First-principles data

MACE-MPA-0 (machine-learned potential) gives indium antimonide-I a Hill shear modulus of 16.91 GPa, a Hill Young's modulus EH of 44.49 GPa, an elastic tensor component C11 of 52.43 GPa, an elastic tensor component C12 of 34.07 GPa, an elastic tensor component C44 of 25.43 GPa and a polycrystalline Poisson's ratio ν (Hill average) of 0.316. In experiments on InSb (F-43m), the shear modulus is 23 GPa (isotropic average), the Young's modulus is 61.9 GPa (zincblende, isotropic polycrystal average), the C11 is 69.18 GPa (single crystal, 0 K, ultrasonic pulses), the C12 is 37.88 GPa (zincblende, extrapolated to 0 K from 4.2 K, at 10 MHz, ultrasound), the C44 is 30.2 GPa (ZnS type, single crystal, adiabatic) and the Poisson's ratio is 0.27 (sphalerite).
SevenNet-0 (machine-learned potential) predicts that orthorhombic WTiO5 in Pmc21, No. 26 has a Hill shear modulus of 15.80 GPa, a Hill Young's modulus EH of 34.99 GPa, a polycrystalline Poisson's ratio ν (Hill average) of 0.107, a polycrystalline longitudinal sound velocity of 2.876 km s⁻¹, a vt (polycrystal) of 1.907 km s⁻¹ and a θD from elastic constants of 241.5 K.
r2SCAN predicts that zinc-blende BP in F-43m has a Hill shear modulus of 175.4 GPa, a Hill Young's modulus EH of 391.6 GPa, an elastic tensor component C11 of 363.6 GPa, an elastic tensor component C12 of 73.55 GPa and an elastic tensor component C44 of 199.2 GPa. As measured, it has a shear modulus of 136 GPa, a Young's modulus of 324 GPa, a C11 of 315 GPa (cubic, single crystal, 298 K), a C12 of 100 GPa (zincblende, 298 K, Brillouin scattering) and a C44 of 160 GPa (293 K).
MACE-MPA-0 (machine-learned potential) gives orthorhombic PtLi2O2 in Immm, No. 71 a Hill shear modulus of 44.41 GPa, a Hill Young's modulus EH of 116.2 GPa, a polycrystalline Poisson's ratio ν (Hill average) of 0.308, a polycrystalline longitudinal sound velocity of 4.675 km s⁻¹, a vt (polycrystal) of 2.463 km s⁻¹ and a θD from elastic constants of 369.4 K.
MACE-MPA-0 (machine-learned potential) predicts that hexagonal AlYSc2O6 in P-6m2, No. 187 has a Hill shear modulus of 47.48 GPa, a Hill Young's modulus EH of 128.3 GPa, an elastic tensor component C11 of 215.5 GPa, an elastic tensor component C12 of 161.7 GPa, an elastic tensor component C13 of 87.25 GPa and an elastic tensor component C33 of 204.1 GPa.
GFN1-xTB (tight binding) predicts that hexagonal Ge3C in P63mc, No. 186 has a Hill shear modulus of 31.60 GPa, a Hill Young's modulus EH of 85.34 GPa, an elastic tensor component C11 of 124.8 GPa, an elastic tensor component C12 of 86.38 GPa, an elastic tensor component C13 of 58.70 GPa and an elastic tensor component C33 of 205.6 GPa.
PET-OMat-S (machine-learned potential) predicts that wurtzite MgO in P63mc has a Hill shear modulus of 46.66 GPa, a Hill Young's modulus EH of 122.8 GPa, an elastic tensor component C11 of 184.4 GPa, an elastic tensor component C12 of 89.66 GPa, an elastic tensor component C13 of 85.86 GPa and an elastic tensor component C33 of 126.5 GPa. Experimentally, MgO (NaCl type, Fm-3m) has a Young's modulus of 310 GPa (polycrystal). Experimentally, MgO (periclase, Fm-3m) has a shear modulus of 130 GPa (298 K).
SevenNet-0 (machine-learned potential) predicts that Mg2CdCaO4 in Cm has a Hill shear modulus of 26.48 GPa, a Hill Young's modulus EH of 72.08 GPa, a polycrystalline Poisson's ratio ν (Hill average) of 0.361, a polycrystalline longitudinal sound velocity of 5.741 km s⁻¹, a vt (polycrystal) of 2.677 km s⁻¹ and a θD from elastic constants of 364.8 K.
PET-OMat-S (machine-learned potential) predicts that rhombohedral Cu2Ni2Co in R-3m, No. 166 has a Hill shear modulus of 74.21 GPa, a Hill Young's modulus EH of 194.8 GPa, an elastic tensor component C11 of 304.9 GPa, an elastic tensor component C12 of 121.9 GPa, an elastic tensor component C13 of 98.01 GPa and an elastic tensor component C33 of 315.0 GPa.
SevenNet-l3i5+D3(BJ) (machine-learned potential) gives hexagonal ordered In0.5Ga0.5S in P-6m2, No. 187 a Hill shear modulus of 12.86 GPa, a Hill Young's modulus EH of 34.42 GPa, an elastic tensor component C11 of 75.21 GPa, an elastic tensor component C12 of 33.05 GPa, an elastic tensor component C13 of 15.91 GPa and an elastic tensor component C33 of 50.63 GPa.
SevenNet-l3i5 (machine-learned potential) gives NaMn2InSe4 in I-42m a Hill shear modulus of 9.58 GPa, a Hill Young's modulus EH of 26.43 GPa, a polycrystalline Poisson's ratio ν (Hill average) of 0.380, a polycrystalline longitudinal sound velocity of 3.477 km s⁻¹, a vt (polycrystal) of 1.529 km s⁻¹ and a θD from elastic constants of 168.1 K.
PET-OMAD-S (machine-learned potential) gives orthorhombic cadmium chloride in Pnnm, No. 58 (on the lattice of CaCl2) a Hill shear modulus of 7.39 GPa, a Hill Young's modulus EH of 19.22 GPa, a polycrystalline Poisson's ratio ν (Hill average) of 0.301, a polycrystalline longitudinal sound velocity of 2.660 km s⁻¹, a vt (polycrystal) of 1.419 km s⁻¹ and a θD from elastic constants of 156.1 K.